DFT results

Crystal  Space group  System  Theory  Remark  Result  experimental value
niobium pyrophosphate (NbP2O7)  No. 2  -  DFT (r2SCAN)  -  V/N 15.8 A^3/atom  NbP2O7 (Pa-3): volume = 13.20 Å³/atom (diffraction)
Li4Pt3Si  No. 155  -  r2SCAN+rVV10  -  transport spin polarization (negative if minority spins dominate) 0.0 %; root-mean-square Fermi speed ⟨v_F²⟩^(1/2) 4.30 10⁵ m/s; smallest principal value of the plasma frequency tensor 3.10 eV; product of bulk resistivity and electron mean free path 25.1 10⁻¹⁶ Ω m²; best-axis resistivity scaling figure of merit ρ0 × λ 23.4 10⁻¹⁶ Ω m²; ρλ along the worst axis 26.0 10⁻¹⁶ Ω m²  -
NaNdTi2O6  P-1  -  DFT (r2SCAN)  -  mass density 5.24 g/cm3; E_compound − E_competing phases -15 meV atom⁻¹  -
Ca4F7  No. 71  -  G0W0@r2SCAN, before the exciton  -  computed G₀W₀ quasiparticle gap (excitonic effects neglected) 2.76 eV  -
Sm2OSeF2  No. 176  -  DFT (r2SCAN)  -  formation energy from the elements -3.73 eV atom⁻¹  -
lithium magnesium nitride (LiMgN)  No. 166  gap: HSE06, wavelength: 589, thickness: 500  r2SCAN with independent particles and HSE06's gap, where absorption reaches 1 per μm  -  absorption onset (α = 1 μm⁻¹) 2.95 eV  -
MgRu6P4  No. 187  -  r2SCAN+rVV10  -  net magnetization 0.00 μ_B/atom  -
PdAu2Cd  No. 123  -  phonons alone in r2SCAN, at 300 K  -  mean free path of conduction electrons at 300 K with the r2SCAN meta-GGA 35.2 nm  -
KNaAu2H6  P4/nmm  -  DFT (r2SCAN)  -  computed band gap 1.18 eV  -
Be2ZrF8  No. 82  -  DFT (r2SCAN)  -  mass density 3.81 g/cm3; E_compound − E_competing phases 77 meV atom⁻¹; cohesive energy 5.52 eV atom⁻¹  -
Er3CuSiS7  No. 173  -  DFT (r2SCAN)  -  high-frequency dielectric constant ε∞ 6.89; frequency of the lowest-lying optic mode at the zone centre 46 1/cm; ω_max(Γ) with LO–TO splitting 572 1/cm; average polar-mode frequency ⟨ω⟩ 129 1/cm  -
BaCu2SeS  No. 107  -  r2SCAN, quasi-harmonic to first order  -  αV/3 at 300 K (r2SCAN) 24.9 ppm/°C; Grüneisen γ (300 K, r²SCAN) 2.47; r2SCAN thermal pressure coefficient at 300 K 4.83 MPa/K  -
PdCuZn2  No. 225  wavelength: 633, thickness: 10  DFT (PBE)  -  C* (CIE L*C*h) 34; solar absorptivity of a planar surface 20 %; T_vis (10 nm film) 63 %; spectral bandwidth of optical hyperbolicity 0.00 eV  -
BaNdO(BO3)  R32  -  hybrid DFT (HSE06)  4f levels left out  computed band gap 4.81 eV  -
KMnSe2  No. 119  -  DFT (r2SCAN)  -  root-mean-square Fermi speed ⟨v_F²⟩^(1/2) 3.83 10⁵ m/s; majority-minus-minority spin difference in the squared Drude plasma frequency Δ(ω_p²) 5.8 eV²  -
potassium cyanate (KOCN)  No. 62  -  DFT (r2SCAN)  -  mass density 1.72 g/cm3; cohesive energy 5.10 eV atom⁻¹  -